| Compound | Symmetry | System | Functional | Volume [Å³ per atom] | experimental value |
|---|---|---|---|---|---|
| B1 HfN | - | - | rev-vdW-DF2 | 11 | volume 11.53 Å³/atom (diffraction) |
| Ga₂PAs | #31 | - | LDA | 21 | - |
| Pb2HfTiO6 | Pmm2 | +2% uniaxial strain along [010] | PBEsol | 13 | - |
| Sr2TiSnO6 | I4/m | -0.75% uniaxial strain along [001] | LDA | 12 | - |
| LaCu₂ | #191 | - | r²SCAN | 21 | volume 20.81 Å³/atom (diffraction) |
| VPtNi | C2/c | -1.2% biaxial strain in the (001) plane | PBEsol | 12 | - |
| Na2Li3F5 | I4/mmm | +3% biaxial strain in the (001) plane | PBEsol | 11 | - |
| full-Heusler MnRh₂Ti | - | - | PBEsol | 14 | - |
| BaFI | #216 | at 4 GPa | LDA | 31 | BaFI (P4/nmm) at ambient pressure: volume 28.74 Å³/atom (diffraction) |
| MgTi₂O₅ | #59 | - | BLYP | 13 | MgTi2O5 (Cmcm): volume 11.37 Å³/atom (diffraction) |
| BaAl₂HfO₆ | #123 | - | MACE-MPA-0+D3(BJ) (machine-learned potential) | 11 | - |
| SbTaC₂ | #160 | - | PBE+D3(BJ) | 18 | - |
| TiTaNbCo₉ | #99 | biaxial ε∥ = -1%, (001) plane | PW91 | 12 | - |
| ThOs2Si2 | I4/mmm | - | SevenNet-0 (machine-learned potential) | 18 | - |
| In₂BAsSb₂ | #156 | - | LDA | 26 | - |
| simple cubic Bi | #221 | - | MACE-MPA-0 (machine-learned potential) | 35 | Bi (R-3m): volume 35.39 Å³/atom (diffraction) |
| Fe₂PtNi | #25 | biaxial ε∥ = -0.5%, (010) plane | LDA | 12 | - |
| Si₂GeO₆ | #5 | uniaxial strain ε = +0.5% along [010] | PBE | 14 | - |
| bct Sn | #139 | I4/mmm symmetry prior to optimization | PBEsol | 26 | volume 29.51 Å³/atom (diffraction) |
| AgAl | #166 | biaxial ε∥ = +1.2%, (0001) plane | PET-OMAD-S (machine-learned potential) | 16 | - |
| Ag2ZnSnTe4 | I-42m | -4.5% uniaxial strain along [001] | MACE-MPA-0 (machine-learned potential) | 33 | - |
| Lu₂ScInN₄ | #119 | biaxial ε∥ = -1.5%, (110) plane | RPBE | 13 | - |
| YCo₂NiO₆ | #63 | - | PBE+U | 12 | - |
| Pb3FeN3 | P63/m | - | PBEsol | 18 | - |
| GaAl₃O₆ | #146 | - | PET-MAD-S 1.6 (machine-learned potential) | 9 | - |
| half-Heusler TiCoSb | F-43m | at 4 GPa | rev-vdW-DF2 | 17 | - |
| LiPbBi | #216 | - | r²SCAN | 33 | - |
| hcp Pt | P63/mmc | +1.5% biaxial strain in the (0001) plane | PBE | 16 | unstrained Pt (Fm-3m): volume 15.08 Å³/atom (diffraction) |
| Al₃Ni₂ | #166 | uniaxial strain ε = +2% along [0001] | PBE | 14 | - |
| ScTaO₄ | #65 | - | PBEsol | 12 | - |
| KLuAg8Sb4 | C2/m | at 1.5 GPa | PBE | 22 | - |
| Hf₂CN | #10 | - | r²SCAN | 12 | - |